Computed values

Within GGA-PBEsol, rhombohedral thallium metavanadate (TlVO3) [No. 148] is found to have a formation enthalpy of -1.47 eV per atom.
Experiment gives Rb2PtI6 (Fm-3m) a volume of 39.20 Å³/atom (diffraction). Within PET-MAD-S 1.6 (machine-learned potential), vacancy-ordered double perovskite rubidium hexaiodoplatinate is found to have a V/N of 40.5 Å^3/atom.
monoclinic magnesium zinc cadmium oxide Mg2ZnCd3O6 [No. 8] was studied in SevenNet-l3i5 (machine-learned potential), where its V/N equals 14.5 Å^3/atom.
Within HSE06@PBE, Ge3STe2 [Cm] is found to have a computed band gap E_g of 0.74 eV.
A (11-20) film of strontium aluminum germanide SrAlGe (around 11 Å in thickness, indices relative to the ordered structure's axes, outermost Al exchanged for Cu) was studied in GGA-PBEsol, where its mean distance to the closest neighbouring atom equals 2.650 Å, its distance between the outermost atomic planes equals 8.859 Å and its nearest-neighbor distance between a substituted site and the rest of the film equals 2.325 Å.
Within GGA-PBEsol, the (10-10) facet of hexagonal zirconium rhenium silicide ZrReSi [No. 189] (12.0-Å-thick slab) is found to have a density of states N(E) averaged over approximately E_F ± 0.2 eV of 0.548 states/eV per atom.
Within GGA-PBE, Ga [Cmce] (under +2.4% of biaxial strain in the (100) plane) is found to have a density of states N(E) averaged over approximately E_F ± 0.4 eV of 0.261 states/eV per atom.
Within GGA-PBE, the (11-20) facet of trigonal CdZnSSe [No. 156] (4.1-Å-thick slab) is found to have an ionization energy of 6.11 eV.